First-principles data

| Formula | Space group | Case | Functional | Remark | Result | measured |
|---|---|---|---|---|---|---|
| AlNbO4 | P-4m2 | - | LDA | - | E_form -3.10 eV/atom | - |
| Ga₂ScBN₄ | Pm | - | PBE | - | electron effective mass m* 0.27 m_0 | - |
| ferrous chloride | - | sheet | r²SCAN+rVV10 | - | electronic DOS in a window of about ±0.2 eV centered on the Fermi energy 0.711 states/eV per atom; spin polarization near E_F -100 %; maximum spin magnetic moment on a single atom 3.567 Bohr magnetons | - |
| AlCoWTi | Pmmm | - | PBEsol | doubtful: it includes the strain energy of another functional's geometry | E_form -0.14 eV/atom | - |
| CsSnI2Br perovskite | P4/mmm | +0.75% uniaxial strain along [100] | PBEsol | without LO-TO splitting | ω_max(Γ) 50 1/cm | - |
| iron | I4/mmm | strained +2.25% in shear between [110] and [001] | PBE | - | magnetic moment per atom 0.00 μ_B/atom | Fe (bct, I4/mmm): saturation moment per atom 2.2 μB (40 K, 0.8 nm film on MgO(001), Au capped, polarised neutron reflection) |
| SnSi₇C₈ | R3m | biaxially strained by +0.5% in the (0001) plane | PBE | - | mean atomic volume 11.3 Å3/atom | - |
| AlCu | P-1 | - | PET-OMat-S (machine-learned potential) | - | mean atomic volume 14.0 Å3/atom | AlCu (C2/m): volume 14.03 Å³/atom (diffraction) |
| AuCuBrI | Pmm2 | - | PET-OMAD-S (machine-learned potential) | - | mean atomic volume 27.1 Å3/atom | - |
| rock-salt MgSe | Fm-3m | - | r2SCAN | - | electron effective mass m* 0.30 m_0 | - |
| CuMgO₂ | P2₁/m | - | MACE-MPA-0 (machine-learned potential) | - | mean atomic volume 10.5 Å3/atom | - |
| VNbN₂ | P3m1 | uniaxial strain ∥ [11̄00]: +1% | vdW-DF-cx | - | average Fermi velocity 2.665 10⁵ m/s | - |